- strontium manganese iron oxide Sr3MnFeO7 in I4mm, No. 107: DFT-PBEsol volume per atom 12 A^3/atom
- TiVInC in P63mc: SevenNet-0 (machine-learned potential) volume per atom 14 A^3/atom
- Ru2P2SeS in P21: DFT-PBEsol volume per atom 15 A^3/atom
- Sr4Sn3O10 in I4/mmm, +1.6% biaxial strain in the (100) plane: DFT-PBEsol volume per atom 14 A^3/atom
- YVO4 in I41/amd, +1% biaxial strain in the (100) plane: DFT-PBEsol volume per atom 13 A^3/atom [experimental value: unstrained YVO4 (I41/amd): volume 13.28 Å³/atom (diffraction)]
- B7N5P2 in R3m, No. 160, -1.5% biaxial strain in the (11-20) plane: DFT-r2SCAN volume per atom 7 A^3/atom
- Ruddlesden-Popper Ba4Zr3S10 in I4/mmm, No. 139, -1.5% uniaxial strain along [110]: DFT-HSE06 volume per atom 26 A^3/atom
- intermetallic WRu4NiAl2 in R-3m, No. 166: DFT-HSE06 volume per atom 13 A^3/atom